Calculated properties

1. WC (space group Fm-3m): GGA-PBEsol bulk elastic modulus 392 GPa [lab value: WC (P-6m2): bulk modulus 397 GPa (powder, synchrotron XRD in a diamond anvil cell)]
2. TlBiTe2 (space group R3m), temperature: 300, bands: hse06, carriers: holes, doping: 19: AMSET without the carriers' screening of phonons (r2SCAN's bands fitted to HSE06's, with spin-orbit coupling) AMSET thermopower at 300 K for 10¹⁹ cm⁻³ hole doping 115 uV/K, peak thermoelectric power factor (PF) for holes calculated with AMSET at 300 K 15.1 μW/(cm K²), maximum p-type power factor along the best axis at 300 K from AMSET 16.2 μW/(cm K²), ratio of the maximum p-type power factor along the best axis to the worst-axis power factor at the same carrier concentration (AMSET, 300 K) 1.2, p-type zT_max at 300 K for an assumed κ_lat 0.24
3. Cs2RbAg2GaS4 (space group P21/c), temperature: 300: r2SCAN+rVV10 maximum directional lattice thermal conductivity at 300 K from the Boltzmann transport equation with r2SCAN 0.32 W/mK, direction-averaged phonon thermal conductivity of the isotopically pure crystal at 300 K from the Boltzmann transport equation with r2SCAN 0.29 W/mK, proportion of heat-carrying phonon scattering due to four-phonon interactions in an r2SCAN BTE calculation at 300 K 22.9 %, r2SCAN BTE mean free path Λ50 at 50% thermal conductivity accumulation at 300 K 6.7 nm, lattice thermal conductivity along the a axis at 300 K from the Boltzmann transport equation with r2SCAN 0.31 W/mK, lattice thermal conductivity along the b axis at 300 K (BTE, r2SCAN) 0.32 W/mK
4. Na2Zn9Al8 (space group R-3m): r2SCAN, from the optical spectrum free-carrier plasma energy 5.17 eV
5. norbergite-type Al3BO6, temperature: 300, grain: 20: r²SCAN lattice thermal conductivity κL in the c direction at 300 K from the phonon BTE with the r2SCAN functional 14.35 W/mK
6. ZrRhAs (space group F-43m): r²SCAN average volume per atom 18.7 Å3/atom
7. V5CN4 (space group P-6m2): GGA-PBEsol volumetric mass density 6.33 g/cm³, decomposition energy (negative if stable) 83 meV atom⁻¹, density of states at the Fermi energy 0.44 per eV per atom
8. RbBaSb (space group P63/mmc): r2SCAN, quasi-harmonic to first order r²SCAN orientation-averaged coefficient of linear thermal expansion at 300 K 23.8 10⁻⁶/K, Grüneisen γ (300 K, r²SCAN) 1.63, thermal pressure coefficient αK_T at 300 K calculated with r²SCAN 1.64 MPa/K
9. Ra3SnO (space group Pm-3m): r2SCAN+rVV10 volumetric mass density 7.60 g/cm³, decomposition energy (negative if stable) -45 meV atom⁻¹, atomization energy per atom 3.71 eV atom⁻¹, density of states at the Fermi energy 0.02 per eV per atom
10. Cs2SnBrCl5 (space group I4mm): G₀W₀@r2SCAN (with r2SCAN's spin-orbit coupling added) theoretical lowest direct G₀W₀ quasiparticle gap including SOC 4.97 eV, smallest vertical gap minus band gap by single-shot GW including spin-orbit effects 0.00 eV
11. MgGeTeO6 (space group P312): r²SCAN volumetric mass density 5.47 g/cm³, decomposition energy (negative if stable) -2 meV atom⁻¹, atomization energy per atom 4.56 eV atom⁻¹
12. ZrSn2O6 (space group Cmmm), temperature: 300: HSE c-axis κl at T = 300 K obtained by solving the BTE at the HSE06 level 39.10 W/mK
13. Sn3GeSi4 (space group P-43m), temperature: 300: Boltzmann equation in PET-MAD, on a structure that the potential relaxed and DFT didn't average lattice thermal conductivity at 300 K from the Boltzmann transport equation with a machine-learned potential 48.46 W/mK, largest principal value of the lattice thermal conductivity tensor at 300 K (machine learning interatomic potential, phonon BTE) 48.46 W/mK, min. principal κL (300 K, BTE, MLIP) 48.46 W/mK, lattice thermal conductivity anisotropy ratio κ_max/κ_min at 300 K (BTE, machine-learned potential) 1.00, κL,avg (300 K, isotopically pure, BTE, MLIP) 55.73 W/mK, mode-averaged relative phonon linewidth ⟨Γ/ω⟩ (MLFF + BTE, 300 K) 0.24 %
14. langbeinite-type Cs2Ni2Mo3O12, temperature: 300: Boltzmann equation in r2SCAN+U r2SCAN+U average phonon linewidth-to-frequency ratio at 300 K 5.2 %, fraction of the lattice thermal conductivity from wave-like tunneling at 300 K in r2SCAN with a Hubbard U correction 56 %
15. ZrMo2O8 (space group P-3m1): DD-r2SCANH with spin-orbit coupling bandgap difference (lowest direct − fundamental, DD-r2SCANH) 0.07 eV
16. LuIrPt2Si (space group P4mm): GGA-PBEsol shear modulus of elasticity 68 GPa, E 179 GPa